DFT results

formula; symmetry; case; experimental value; theory; remark; result
Sn3Si2CGe4; Imm2; (100) surface, 8.0 Å film; -; GGA-PBEsol; -; work function 4.51 eV
Mg2CdO3; Immm; (010) surface, thickness t = 4.4 Å; -; GGA-PBEsol; -; electron affinity 3.33 eV
GaAl4As5; I-4; (100) surface, 4.5 Å film; -; GGA-PBE; doubtful: it includes the strain energy of another functional's geometry; surface energy 1.18 J/m²
PdNiSi2; Pmc21; -; -; PET-OMat-S (machine-learned potential); -; volume 13.5 Å³ per atom
rhombohedral BiAlO3; -; (11-20) surface, thickness t = 10.8 Å; -; SevenNet-l3i5 (machine-learned potential); -; surface energy 1.05 J/m²
HfZrC2; P4/mmm; (110) surface, thickness t = 4.6 Å; -; PW91; doubtful: it includes the strain energy of another functional's geometry; surface energy 1.71 J/m²
GaAl5AsP5; Pmm2; neutral P antisite on the Al site (P_Al) (next to 4 P), supercell of 24 atoms; -; GGA-PBE; doubtful; net spin moment of the cell 0.096 μB
ZrTiS2Se2; P3m1; neutral missing S atom (V_S) (next to 3 Ti), -3% biaxial strain in the (0001) plane, 24-atom supercell; -; PBE+D3(BJ); -; "mean outward shift of the defect site's first shell of neighbours 0.186 Å; largest shift of a host atom 0.187 Å"
thortveitite-type Cd2V2O7; -; -; Cd2V2O7 (P-1): volume 12.79 Å³/atom (296 K, diffraction); GGA-PBEsol; -; volume 14.0 Å³ per atom
SnZrS4; -; 2D sheet; -; GGA-PBEsol; -; ionization energy 6.50 eV
AlB2N3; Cm; (010) surface, thickness t = 6.6 Å; -; HSE06@PBE; -; electron affinity 2.48 eV
Ta2SnSe6; C2/m; -; -; LDA; doubtful: it includes the strain energy of another functional's geometry; formation energy -0.62 eV per atom
HgSO4; -; Al substituting for Hg in a sheet, 1 in 4; -; MS2; doubtful; ionization energy 6.53 eV
NbWSSe3; P3m1; -; -; rev-vdW-DF2; doubtful; density of states within about 0.4 eV of the Fermi level 0.418 states/eV per atom
Mo6SbS8; R-3; Cl substituting for S (next to 4 Mo), 12.5% Cl; -; GGA-PBEsol; doubtful: the average over energy may be far from the value at the Fermi level itself, and can even change the other way; density of states within about 0.4 eV of the Fermi level 0.222 states/eV per atom
Ge-III; -; (001) surface, H-terminated 5.3 Å slab; -; LDA; -; calculated smallest direct gap 1.957 eV
CdI2-type MgCl2; -; -; MgCl2 (R-3m): formation enthalpy -641.83 kJ/mol (298 K); rSCAN; doubtful: it includes the strain energy of another functional's geometry; formation energy -2.15 eV per atom
Ru3Cu4Al3; Pm; Cu-site Pd (Pd_Cu) (next to 2 Al, 5 Cu and 5 Ru), 25% Pd doping; -; r²SCAN; -; density of states within about 0.4 eV of the Fermi level 0.589 states/eV per atom
Cu; Fm-3m; (110) surface, 7.6 Å film; -; revPBE; doubtful; density of states within about 0.2 eV of the Fermi level 0.374 states/eV per atom
HfGe3O8; Cmmm; N substituting for O (site 1 of 3), 6.25% N; -; r²SCAN; -; "lattice constant a 6.347 Å; lattice constant b 6.474 Å; lattice constant c 5.963 Å; mean distance from the doped site to its 3 nearest neighbours 1.969 Å; change in volume per atom 0.870 %"
Fe2PtNi; Pmmm; (110) surface, thickness t = 4.2 Å; -; GGA-PBEsol; -; work function 5.00 eV
zinc blende InBi; -; (110) surface, thickness t = 11.8 Å; -; LDA; -; ionization energy 4.34 eV
W4Ge3Si5; Amm2; neutral W vacancy (next to 6 Ge and 4 Si), 24-atom cell, from the pure elements; -; r²SCAN; -; formation energy 2.71 eV
Sn3SiGe4; Cm; In substituting for Sn (site 1 of 3), 1 in 12; -; GGA-PBE; -; "lattice constant a 15.70 Å; lattice constant b 4.292 Å; lattice constant c 7.405 Å; mean distance from the doped site to its 4 nearest neighbours 2.671 Å; change in volume per atom -0.261 %"